Calculated properties

hybrid DFT (HSE06) gives a neutral Ag vacancy (V_Ag) in silver fluoride (AgF) (P63/mmc) (supercell of 36 atoms) a calculated widest gap near the Fermi level of 1.632 eV and a calculated gap between filled and empty levels of 0.000 eV. Experiment gives undoped AgF (Fm-3m) a band gap of 2.8 eV.
r²SCAN+D3(BJ)-ATM gives a neutral Ir vacancy (Vac_Ir) (site 6 of 8) in TaVIr2Ge2 (Pm) (supercell of 48 atoms) (remark: doubtful) a calculated widest gap near the Fermi level of 0.269 eV.
optPBE-vdW predicts that Sn3GeSi2N8 (R3m) has a calculated widest gap near the Fermi level of 0.859 eV and a calculated gap between filled and empty levels of 0.859 eV.
r²SCANh gives Mg2ZnSb2 (P3m1) (remark: doubtful) a calculated widest gap near the Fermi level of 0.554 eV and a calculated gap between filled and empty levels of 0.554 eV.
HSEsol predicts that a F atom occupying an O lattice site (F_O) (next to 2 Mn and 1 Pd) in a sheet of MnPdO4 (1 of 24 replaced) (remark: not the ground state) has a calculated widest gap near the Fermi level of 2.241 eV, a calculated gap between filled and empty levels of 2.241 eV, a net spin moment of the cell of 17 μB and a largest spin moment on one atom of 2.840 μB.
hybrid DFT (HSE06) gives K5AuP2 (P63/mmc) a calculated widest gap near the Fermi level of 1.115 eV and a calculated gap between filled and empty levels of 1.115 eV.
hybrid DFT (HSE06) gives a Cl atom occupying a Te lattice site (Cl_Te) (site 2 of 2) in LaY2In3Te6 (C2/m) (1 of 18 replaced) a calculated widest gap near the Fermi level of 0.696 eV and a calculated gap between filled and empty levels of 0.000 eV.
TASK predicts that a neutral Ac antisite on the Cs site (Ac_Cs) in CsAcS2 (R3m) (supercell of 28 atoms) has a calculated widest gap near the Fermi level of 3.268 eV and a calculated gap between filled and empty levels of 0.000 eV.
r²SCAN+D3(BJ)-ATM predicts that In3AlSb4 (I-42m) has a calculated widest gap near the Fermi level of 0.595 eV and a calculated gap between filled and empty levels of 0.595 eV.
DFT-PBEsol gives an As atom occupying a Ta lattice site (As_Ta) (site 2 of 2) in triclinic bismuth tantalate (x_As = 25%) a calculated widest gap near the Fermi level of 2.742 eV and a calculated gap between filled and empty levels of 2.742 eV. In experiments on undoped BiTaO4 (P-1), the band gap is 3.06 eV (powder, UV-vis diffuse reflectance).
hybrid DFT (HSE06) predicts that a neutral Sn vacancy (V_Sn) (next to 5 Se and 1 Te) in Sn3Ge3Se5Te (P1) (supercell of 36 atoms) has a calculated widest gap near the Fermi level of 0.525 eV and a calculated gap between filled and empty levels of 0.000 eV.
hybrid DFT (HSE06) gives a neutral P antisite on the N site (P_N) (site 1 of 3) in B5N3P2 (R3m) (supercell of 40 atoms) a calculated widest gap near the Fermi level of 0.778 eV and a calculated gap between filled and empty levels of 0.778 eV.
DD-RSH-CAM+SOC gives a neutral O vacancy (V_O) (site 8 of 8) in Cd4Sn5GeO16 (P-1) (supercell of 26 atoms) a calculated widest gap near the Fermi level of 2.791 eV and a calculated gap between filled and empty levels of 2.791 eV.
hybrid DFT (HSE06) gives Ga3P2As (Pmn21) a calculated widest gap near the Fermi level of 2.021 eV and a calculated gap between filled and empty levels of 2.021 eV.
hybrid DFT (HSE06) gives a neutral interstitial H atom (H_i) in TiSi2C3 (P3m1) (supercell of 54 atoms) a calculated widest gap near the Fermi level of 1.848 eV and a calculated gap between filled and empty levels of 0.000 eV.
DFT-PBEsol gives a Hg atom occupying a Cd lattice site (Hg_Cd) in ilmenite cadmium metastannate (1 of 8 replaced) a calculated widest gap near the Fermi level of 0.879 eV and a calculated gap between filled and empty levels of 0.879 eV. In the lab, undoped CdSnO3 (ilmenite, R-3) shows a band gap of 3.07 eV.